scheelite-type LuVO₄ (space group I4₁/a), +3% uniaxial strain along [110] by DSH → calculated smallest direct gap 5.067 eV, median energy of the optical transitions 9.500 eV [measured: unstrained LuVO4 (I41/amd): band gap 3.79 eV (normal-incidence reflectance maximum)]
HfSnSe₂Te₂ (space group P3m1), at 6 GPa by r2SCAN+D3(BJ) → lattice constant a 3.787 Å, lattice constant c 24.19 Å, density 7.851 g/cm³, mean distance to the nearest neighbour 2.741 Å, shortest distance from Hf to its first shell of neighbours 2.652 Å, longest distance from Hf to its first shell of neighbours 2.826 Å
Ag₂HgSiSe₄ (space group Pmn2₁) by hybrid DFT (HSE06) → calculated band gap 1.03 eV
C₃₄H₃₀N₄S₂ (space group P1̄), at 2 GPa by r2SCAN+D3(BJ) → lattice constant a 4.211 Å, lattice constant b 8.852 Å, lattice constant c 16.58 Å, density 1.554 g/cm³, mean distance to the nearest neighbour 1.173 Å, shortest distance from H to its first shell of neighbours 1.078 Å
Sc₄PdPt₂Ga (space group R3̄m) by r2SCAN+SOC → volume 18.0 Å³/atom
Ti₃NiS₆ (space group R3̄), -1.5% uniaxial strain along [1-100] by DFT (PBEsol) → volume 15.9 Å³/atom [measured: unstrained Ti3NiS6 (R-3): volume 16.95 Å³/atom (diffraction)]
CaCu2Sn2 (space group I4/mmm) by hybrid DFT (HSE06) (remark: doubtful: it includes the strain energy of another functional's geometry) → formation energy -0.30 eV/atom
SrPdCu₄ (space group P6̄m2) by hybrid DFT (HSE06) → calculated band gap 0.00 eV
CaAgAs (space group P6̄m2) by hybrid DFT (HSE06) (remark: doubtful: it includes the strain energy of another functional's geometry) → formation energy -0.81 eV/atom
C₂₀H₂₈Cl₂O₄ (space group P2₁/c) by HSE06+D3(BJ) (remark: without LO-TO splitting) → highest zone-center phonon 3241 cm-1
Cd₂ZnO₂Cl₂ (space group C2/m) by DFT (r2SCAN) (remark: doubtful) → hole mass (harmonic mean over directions) 2.125 m_e
PdTa₂Te₅Se (space group Cm) by PET-OMat-S (machine-learned potential) (remark: doubtful: it includes the strain energy of another functional's geometry) → formation energy -0.40 eV/atom